Computed values

When BN (P-6m2) is measured, the optical gap is 5.83 eV (film, 1 layer, UV-vis absorption). Calculations on a sheet of BN in P-6m2 (5 layers) with PBE0@PBE yield a calculated Eg of 6.39 eV.
Measurements on bulk FeB4 (Pnnm) find a band gap of 0 eV (a metal, no gap). Calculations on oP10-FeB4(010) (film 10.5 angstroms in thickness) with LDA yield a calculated Eg of 0.00 eV.
With GW (G0W0 from PBE), we obtain for GaAl5PAs5 in Pm a calculated Eg of 1.87 eV.
With PW91, we obtain for SnZrSiGeO8 in Pmmm a calculated Eg of 1.29 eV.
When bulk InTe (tetragonal TlSe-type, I4/mcm) is measured, the band gap is 0.4 eV (77 K, scanning tunnelling spectroscopy). Calculations on InTe(010) in C2/m (film 6.7 angstroms in thickness) with PBEsol yield a calculated Eg of 0.15 eV.
With PBEsol, we obtain for a slab cut parallel to the (110) plane of AgSe (~10 Å thick) a calculated Eg of 0.00 eV.
Calculations on CdZnNa4S4(001) in I222 (film 21.8 angstroms in thickness) with HSE06@PBE yield a calculated Eg of 3.10 eV.
With LDA, we obtain for a slab cut parallel to the (001) plane of Cu2Ti (~9 Å thick, indexed on the ordered crystal's axes, outermost Cu replaced by Co) a calculated Eg of 0.00 eV.
With PBEsol0, we obtain for AlInSc2N4 in Pmmm a calculated Eg of 2.63 eV.
In experiments on bulk BiTeI (P3m1), the optical gap is 0.39 eV (295 K, absorption). Calculations on a two-dimensional crystal of BiTeI in P63mc (thickness 1 layer) with PBE+D3(BJ) yield a calculated Eg of 1.60 eV.
With PBEsol, we obtain for a slab cut parallel to the (110) plane of GaMn (film thickness ~9 Å, {100}-oriented with respect to the parent cubic axes) a calculated Eg of 0.00 eV.
Experimentally, bulk TiSi (Pnma) has a band gap of 0 eV (metallic, no gap). Calculations on FeB-type TiSi(001) (film 7.4 angstroms in thickness) with PBEsol yield a calculated Eg of 0.00 eV.